Computed values

We ran r2SCAN on Ti8CN3 [P2/m] and found that its density of states within about 0.4 eV of the Fermi level is 0.494 states/eV per atom.
When wurtzite MgTe [P63mc] is calculated with GW (G0W0 from PBE), the calculated smallest direct gap is 3.674 eV. Experiment gives it a band gap of 3.49 eV (β, wurtzite, direct).
When TiO₂ [C222₁] is calculated with PBE, the volume is 24.6 Å³ per atom. Experimentally, TiO2 (P42/mnm) has a volume of 10.41 Å³/atom (diffraction).
When Zr3Te2S [R32] (+1.6% biaxial strain in the (0001) plane, other dimensions held) is calculated with PET-OMat-S (machine-learned potential) (remark: without LO-TO splitting), the top optical phonon is 232 cm⁻¹.